Calculated properties

Formula & Space group & System & Method & Average volume per atom [Å^3/atom] & experimental value \\
\hline
Sn6Se5Te & P-3m1 & - & MS2 & 27.1 & - \\
Pt$_{5}$W & P4/mmm & - & r2SCAN & 15.4 & - \\
cobalt metal (Co) & Pm$\bar{3}$n & - & LDA & 10.3 & Co (Fm-3m): volume = 11.17 Å³/atom (diffraction) \\
Ga$_{2}$Pu & P6/mmm & +1.5% biaxial strain in the (11-20) plane & r2SCAN & 20.5 & - \\
Cu$_{3}$Ni$_{6}$Ru$_{4}$Co$_{2}$ & C2/m & - & PBEsol & 11.5 & - \\
Al$_{5}$InAs$_{3}$P$_{3}$ & P3m1 & - & r2SCAN50 & 21.9 & - \\
double perovskite BiCuCs$_{2}$Cl$_{6}$ & - & - & GAM & 31.1 & - \\
Sn$_{3}$Cu$_{5}$Ni$_{4}$ & P3m1 & +0.5% biaxial strain in the (11-20) plane & PET-OMat-S (machine-learned potential) & 13.8 & - \\